Computed values

| crystal | space group | system | functional | remark | result | expt. |
|---|---|---|---|---|---|---|
| tetragonal PdHf | #129 | - | r²SCAN | - | ΔEf -0.64 eV/atom | PdHf (Cmcm): formation enthalpy = -134.8 kJ/mol, or -0.6986 eV/atom (high-temperature mixing calorimetry at 1400 K) |
| tetragonal Fe3Mn5N2 | #139 | - | HSE | - | net magnetization 2.73 μB/atom | - |
| orthorhombic RhCoAs2 | #31 | - | PET-OMat-S (machine-learned potential) | - | atomic volume 14.8 Å^3/atom | - |
| cubic AlMgPt6 | #225 | - | optB86b-vdW | - | ΔEf -0.64 eV/atom | - |
| MgRhZn | Amm2 | +1% biaxial strain in the (100) plane | HSE | - | D(E) averaged from about 0.2 eV below to about 0.2 eV above EF 0.213 states/eV per atom; E_strain 2.189 meV/atom; mean in-plane stress σ∥ (positive = tensile) 2.245 GPa | - |
| orthorhombic CuNiBa2 | #38 | - | DFT-LDA | - | D(E) averaged from about 0.2 eV below to about 0.2 eV above EF 0.843 states/eV per atom; average band velocity magnitude at EF 3.363 10⁵ m/s | - |
| rhombohedral SnK2TeO6 | #146 | - | GGA-PBEsol | - | conduction-band effective mass 0.47 m_0 | - |
| orthorhombic CuPtYLa | #38 | - | GGA-PBEsol | - | atomic volume 22.7 Å^3/atom | - |
| GaIn4As5 | Cm | - | GGA-PBEsol | - | atomic volume 27.0 Å^3/atom | - |
| Sc5Co4Ni | P4/mmm | +2.4% uniaxial strain along [100], other dimensions held | PBEsol+DMFT | - | computed band gap Eg 0.00 eV | - |
| KNa2SbO4 | I-42m | on the lattice of RbNa2SbO4 | HSE | - | computed band gap Eg 4.39 eV | - |
| rhombohedral ordered Mg0.75Zn0.25Se | #166 | - | WC | - | lowest optical phonon frequency at Γ (imaginary shown as negative) 55.29 cm^-1 | - |
| hexagonal Al2AuAgO4 | #187 | 1:1 superlattice | LAK | - | ΔEf -2.19 eV/atom | - |
| In5As4Sb | Imm2 | - | HISS | - | computed lowest direct bandgap 0.544 eV; mh* (harmonic average over directions) 0.099 m_0 | - |
| monoclinic InTlNa2Br4 | #10 | uniaxial strain ε = -3% along [100] | HSE | without LO-TO splitting | highest Γ-point phonon frequency 148 cm^-1 | - |
| B7As2Sb5 | R3m | - | MACE-MPA-0+D3(BJ) (machine-learned potential) | without LO-TO splitting | highest Γ-point phonon frequency 497 cm^-1 | - |